DFT results

Task: estimate the PBE0 result for Pb2MgMoO6 (space group C2/m, #12).
Answer: onset of strong absorption (10 per μm) 3.931 eV, reflectance at 589 nm 19.79 %, refractive index at 589 nm 2.603, extinction coefficient at 589 nm 0.000, refractive index at 193 nm 2.587 and extinction coefficient at 193 nm 1.218

Task: estimate the GGA-PBEsol result for MgCd4S3Te2 (space group R3m, #160) (-3% strain applied along the [0001] axis).
Answer: calculated smallest direct gap 0.268 eV

Q: What does PET-OMAD-S (machine-learned potential) give for Ta2NbW5 (space group Fmm2)?
A: The volume is 16 Å³/atom.

Q: What does GGA-PBEsol give for FePt3Ni2 (space group P-1, #2) (ordered, space group P-1)?
A: The formation energy is -0.1 eV/atom.

Q: What does r²SCAN give for CaBiSe2Br (space group C2/m, #12)?
A: The formation energy is -1.4 eV/atom.

Task: estimate the MACE-MPA-0 (machine-learned potential) result for Zn2V3MnO8 (space group R-3m, #166) (biaxial ε_∥ = -1.5%, (0001) plane).
Answer: energy relative to the unstrained cell 4.138 meV/atom and mean in-plane stress, positive in tension -3.968 GPa

Q: What does vdW-DF-cx give for Au4Pt3 (space group Imm2, #44)?
A: The calculated band gap is 0.0 eV.

Task: estimate the LDA result for SnPt2S2Se4 (space group P3m1, #156) (+1.5% strain applied along the [0001] axis).
Answer: density of states within about 0.2 eV of the Fermi level 0.110 states/eV per atom

Task: estimate the evGW0@r²SCAN result for K4CdCl6 (space group R-3c, #167).
Answer: calculated band gap 7.2 eV

Q: What does GGA-PBEsol give for MnCo7 (space group P-6m2) (remark: doubtful)?
A: The volume is 10 Å³/atom.

Q: What does SevenNet-l3i5 (machine-learned potential) give for trigonal BaSi2 (space group P-3m1, #164) (+1.6% strain applied along the [11-20] axis)?
A: The energy relative to the unstrained cell is 0.766 meV/atom and the uniaxial stress, positive in tension is 0.580 GPa.

Task: estimate the HSEsol result for NiCo2Pd (space group P3m1).
Answer: magnetic moment 1.2 μB/atom

Q: What does r²SCAN give for MgCdSe2 (space group Amm2, #38)?
A: The hole mass (harmonic mean over directions) is 0.734 m_e, the shear modulus (Hill average) is 10.59 GPa, the Young's modulus (Hill average) is 28.09 GPa, the Poisson's ratio (Hill average) is 0.327 and the longitudinal speed of sound in a polycrystal is 3.110 km/s.

Q: What does GGA-PBEsol give for gamma-Ge3N4 (space group Fd-3m)?
A: The calculated smallest direct gap is 2.137 eV.

Q: What does HSE06 give for TiSi2O6 (space group C2, #5) (uniaxial [010] strain of +3.6%, laterally clamped)?
A: The calculated band gap is 6.0 eV.

Task: estimate the HSE06 result for Y3Pd2Al7 (space group R-3m, #166) (remark: doubtful: it includes the strain energy of another functional's geometry).
Answer: formation energy -0.8 eV/atom

Task: estimate the r²SCAN result for CdB2O4 (space group I4/m, #87) (-1.2% strain applied along the [001] axis).
Answer: electron effective mass 0.58 m_e

Task: estimate the MACE-MPA-0 (machine-learned potential) result for Ni3AuSn3 (space group Cm, #8).
Answer: lowest optical phonon at the zone centre (negative if imaginary) 62.33 cm⁻¹

Q: What does GGA-PBEsol give for NiMn2S4 (space group C2/m) (remark: not the ground state)?
A: The calculated band gap is 0.0 eV.

Task: estimate the optB86b-vdW+SOC result for BaCeFe2O6 (space group P4/mmm, #123) (remark: doubtful).
Answer: magnetic moment 0.5 μB/atom

Q: What does LDA give for Pd6AuCu2Sn3 (space group Pmmm, #47) (biaxial ε_∥ = -2.25%, (010) plane)?
A: The calculated band gap is 0.0 eV.

Task: estimate the mBJ result for Li7VO6 (space group R3, #146).
Answer: calculated band gap 2.9 eV

Task: estimate the r²SCAN result for Sc5Pt4Li (space group P4/mmm, #123) (biaxial ε_∥ = -0.8%, (001) plane).
Answer: lattice constant a 3.346 Å, lattice constant c 16.19 Å, density 9.272 g/cm³, mean distance to the nearest neighbour 2.840 Å, shortest distance from Li to its first shell of neighbours 2.988 Å and longest distance from Li to its first shell of neighbours 3.346 Å

Task: estimate the GAM result for B2 NiGa.
Answer: volume 12 Å³/atom
Experimentally, it has a volume of 12.09 Å³/atom (diffraction).